According to r²SCAN, a neutral Ti monovacancy (V_Ti) in N3NbTiW (P-6) (36-atom cell) (remark: doubtful: the average over energy may be far from the value at the Fermi level itself, and can even change the other way) has a N(E) within ~0.4 eV of EF of 0.156 states/eV per atom.
According to HSEsol, a neutral Cr monovacancy (V_Cr) (14-fold site) in Cr8Ru (I4/mmm) (27-atom cell) has a N(E) within ~0.4 eV of EF of 0.553 states/eV per atom.
At the r2SCAN+D3(BJ)-ATM level, Cd substituting for Si in A15 Nb3Si (Pm-3n) (1 in 8) shows a N(E) within ~0.4 eV of EF of 1.017 states/eV per atom.
According to r2SCAN+rVV10, a neutral Pt monovacancy (V_Pt) (next to 2 Mg, 8 Pt and 2 Sn) in MgPt6Sn (P4/mmm) (32-atom cell) has a N(E) within ~0.4 eV of EF of 0.579 states/eV per atom.
According to N12, Ag2IrF6 (P-31m) has a N(E) within ~0.4 eV of EF of 0.603 states/eV per atom, a spin polarization around the Fermi energy of -51.44 % and a largest on-site spin moment of 0.644 μ_B.
At the r2SCAN+D3(BJ) level, substitutional As on the S site (As_S) (site 4 of 7) in NbS7SeW3 (Cm) (1 in 14) shows a N(E) within ~0.4 eV of EF of 0.280 states/eV per atom.
According to OFR2, a neutral Ir monovacancy (V_Ir) in Al5Ir (I4/mcm) (48-atom cell) has a N(E) within ~0.4 eV of EF of 0.321 states/eV per atom.
At the GGA-PBEsol level, Al3Ba2 (P-1) shows a N(E) within ~0.4 eV of EF of 0.629 states/eV per atom.
According to MS-PBEl, NiPdSnTi (F-43m) has a N(E) within ~0.4 eV of EF of 0.594 states/eV per atom.
According to v2-sregTM, a neutral Ni monovacancy (V_Ni) in AgCuNiSn (R-3m) (32-atom cell) has a N(E) within ~0.4 eV of EF of 0.408 states/eV per atom.
According to GGA-PBEsol, Mn substituting for Co in BaGd2CoO5 (Immm) (1 in 4) has a N(E) within ~0.4 eV of EF of 0.176 states/eV per atom, a spin polarization around the Fermi energy of -43.99 %, a total spin magnetic moment of the cell of 66.77 μ_B and a largest on-site spin moment of 6.838 μ_B.
According to GGA-PBEsol, substitutional Mg on the Ta site (Mg_Ta) in L12 Rh3Ta (Pm-3m) (1 in 8) has a N(E) within ~0.4 eV of EF of 0.692 states/eV per atom.
At the SOGGA level, a neutral Al monovacancy (V_Al) in AlMn5Ta4 (P4/mmm) (40-atom cell) shows a N(E) within ~0.4 eV of EF of 0.677 states/eV per atom and a spin polarization around the Fermi energy of -29.26 %.
At the r²SCAN level, Fe6Ga6Y (Immm) shows a N(E) within ~0.4 eV of EF of 0.490 states/eV per atom, a spin polarization around the Fermi energy of -4.02 % and a largest on-site spin moment of 2.481 μ_B. In the lab, Fe6Ga6Y (alloy, I4/mmm) shows an ordered moment of 1.68 μB (for Fe, 15 K, neutron powder diffraction).
According to GGA-PBEsol, CaIr4Zn8 (I4/mmm) has a N(E) within ~0.4 eV of EF of 0.394 states/eV per atom, an arithmetic mean of the Voigt and Reuss shear moduli of 62.86 GPa, a VRH Young's modulus of 163.4 GPa, an elastic tensor component C11 of 250.0 GPa, an elastic tensor component C12 of 40.11 GPa and an elastic tensor component C13 of 94.24 GPa.
According to r2SCAN+rVV10, substitutional Mo on the Nb site (Mo_Nb) in C4Hf4Nb (I4/m) (1 in 4) has a N(E) within ~0.4 eV of EF of 0.386 states/eV per atom.
At the GGA-PBEsol level, Nb substituting for V in V2WFe (Fm-3m) (1 in 16) shows a N(E) within ~0.4 eV of EF of 0.856 states/eV per atom.
At the GGA-PBEsol level, neutral antisite Pd on the Hf sublattice (Pd_Hf) in AuHfPd2 (P4/mmm) (32-atom cell) shows a N(E) within ~0.4 eV of EF of 0.334 states/eV per atom.
According to DFT-LDA, RbTlLiMnH6 (P3m1) has a N(E) within ~0.4 eV of EF of 0.320 states/eV per atom, a spin polarization around the Fermi energy of -97.30 % and a largest on-site spin moment of 2.039 μ_B.
According to WC, Ga substituting for Si (next to 1 Hf, 3 Ni, 1 Si and 4 Zr) in Hf2ZrNi2Si3 (C2/m) (8.33% Ga) has a N(E) within ~0.4 eV of EF of 0.567 states/eV per atom.
At the vdW-DF3-opt1 level, neutral N at an interstitial site (N_i) in C3PZr4 (R-3m) (32-atom cell) shows a N(E) within ~0.4 eV of EF of 0.198 states/eV per atom.
According to r2SCAN-L, BaGa6Pd (P4/mmm) has a N(E) within ~0.4 eV of EF of 0.322 states/eV per atom.
At the HSE level, La2ScZn (P4mm) shows a N(E) within ~0.4 eV of EF of 0.952 states/eV per atom.
At the WC level, CN6Ta5W2 (P3m1) shows a N(E) within ~0.4 eV of EF of 0.307 states/eV per atom.